When LiMnF3 in R-3 (-1% biaxial strain in the (11-20) plane) is calculated with PET-OMat-S (machine-learned potential), the volume is 12 A^3/atom.
When HfZr2Nb2N5 in R3m (on the lattice of HfTi2Nb2N5) is calculated with DFT-r2SCAN, the mean NN distance is 2.174 Å and the average of the 6 shortest interatomic distances from the Zr site is 2.215 Å.
When BaCaZr₂O₆ in P4/mmm (at 12 GPa) is calculated with DFT-PBE, the lattice parameter a is 4.093 Å, the lattice constant c is 8.180 Å, the calculated density is 5.524 g cm⁻³, the mean NN distance is 2.200 Å, the minimum distance from O to its nearest neighbors is 2.002 Å and the longest O–neighbour distance in the first coordination sphere is 2.088 Å.
We ran HSE06@PBE on CdI2-type MgI₂ in P3̄m1 and found that its calculated band-gap energy is 4.4 eV.
When GaAlO₃ in Cm (-2% biaxial strain in the (010) plane) is calculated with DFT-PBE, the me* is 0.31 m_0.
We ran DFT-PBEsol on ε-Cu₃Sn in Pmmn (-2.4% biaxial strain in the (001) plane) and found that its lattice parameter a is 4.161 Å, its lattice constant b is 5.313 Å, its lattice constant c is 4.942 Å, its calculated density is 9.403 g cm⁻³, its mean NN distance is 2.584 Å and its minimum distance from Sn to its nearest neighbors is 2.674 Å. In experiments on Cu3Sn (Pmmn), a = 4.32, b = 5.49, c = 4.74 Å (diffraction, on the paper's own axes). In experiments on unstrained Cu3Sn (orthorhombic Cu3Ti type, Pmmn), the density is 8.9 g/cm³.
When TaGe₂ in I4/mmm (+1% uniaxial strain along [100]) is calculated with PET-OMat-S (machine-learned potential) (remark: without LO-TO splitting), the ω_max(Γ) is 207 cm⁻¹.
We ran DFT (LDA) on TaMo3S5Se3 in P3m1 (+1% biaxial strain in the (0001) plane) (remark: doubtful) and found that its largest on-site spin moment is 0.006 Bohr magnetons.
We ran DFT (LDA) on monoclinic NiP₂ (remark: without LO-TO splitting) and found that its ω_max(Γ) is 475 cm⁻¹.
We ran DFT-PBEsol on rock salt GaN and found that its polycrystalline shear modulus in the Voigt-Reuss-Hill approximation is 153.5 GPa, its Hill-averaged Young's modulus is 377.2 GPa, its elastic modulus C11 is 355.0 GPa, its elastic modulus C12 is 170.0 GPa and its elastic modulus C44 is 215.6 GPa. In experiments on GaN (P63mc), the Young's modulus is 295 GPa (nanoindentation). In experiments on GaN (wurtzite, P63mc), the shear modulus is 121 GPa (single crystal, indentation).
We ran DFT-PBE on alpha-MnS in Fm-3m (at 6 GPa) (remark: not the ground state) and found that its lattice parameter a is 4.954 Å, its calculated density is 4.753 g cm⁻³, its mean NN distance is 2.477 Å, its minimum distance from Mn to its nearest neighbors is 2.477 Å, its longest Mn–neighbour distance in the first coordination sphere is 2.477 Å and its ΔV/V0 is -7.738 %. Experiment gives MnS (cubic, Fm-3m) at ambient pressure a density of 3.99 g/cm³ (theoretical density). Experiment gives MnS (rock salt, Fm-3m) at ambient pressure a = 5.223 Å (298 K, X-ray diffraction).
We ran SCAN on TaTiW₂ in Pmmm and found that its volume is 16 A^3/atom.
We ran MACE-MPA-0 (machine-learned potential) on alpha-NiS in P63/mmc (started as P-3m1) and found that its heat of formation is -0.3 eV per atom. In experiments on it, the formation enthalpy is -92.8 kJ/mol (NiAs type, 298 K).
When a freestanding sheet of MnI₂ (on the lattice of MgI2) is calculated with DFT-PBE (remark: without LO-TO splitting), the ω_max(Γ) is 188 cm⁻¹.
When ScCu2InO4 in P-3m1 is calculated with GW (G0W0@PBE), the calculated band-gap energy is 1.8 eV.
When spinel MgCr₂O₄ is calculated with rigid-ion Morse (force field) (remark: not the ground state), the volume is 11 A^3/atom. As measured, MgCr2O4 (Fd-3m) has a volume of 10.33 Å³/atom (diffraction).
We ran DFT (LDA) on CoAgTe₄ in P2/m and found that its calculated band-gap energy is 0.0 eV.
When Pb₃Fe₂Si₄O₁₄ in P321 is calculated with PBE+U, the volume is 13 A^3/atom.
We ran DFT-r2SCAN on WMoO₆ in Fm3̄m (+2.4% biaxial strain in the (001) plane, other dimensions held) and found that its calculated band-gap energy is 0.4 eV.
When 2H-SnS₂ in P3̄m1 is calculated with PBE+D3(BJ), the harmonic average of the effective mass of holes over crystal directions is 0.675 m_0.
When β-Si₃N₄ in P6₃/m (+1% uniaxial strain along [0001]) is calculated with PBE0@PBE, the calculated band-gap energy is 6.2 eV. In experiments on unstrained Si3N4 (amorphous), the band gap is 5.0 eV (298 K).
When Sr₂ZrRuO₆ in I4/m (+3.6% biaxial strain in the (001) plane, other dimensions held) is calculated with DFT-r2SCAN, the electronic DOS in a window of about ±0.2 eV centered on the Fermi energy is 0.271 states/eV per atom, the spin polarization near the Fermi level is -100 %, the largest on-site spin moment is 1.475 Bohr magnetons, the total energy per atom referenced to zero strain is 36.58 meV/atom and the ⟨σ∥⟩ (tension positive) is 11.60 GPa.
We ran DFT-PBE on Zn₂As₂O₇ in C2/m (+2.4% biaxial strain in the (010) plane) and found that its me* is 0.26 m_0.
We ran DFT-PBEsol on Pt₃NiGe₂Si₂ in Pm (-1.2% uniaxial strain along [001]) and found that its longest Si–neighbour distance in the first coordination sphere is 2.838 Å and its average Poisson strain is 0.411 %.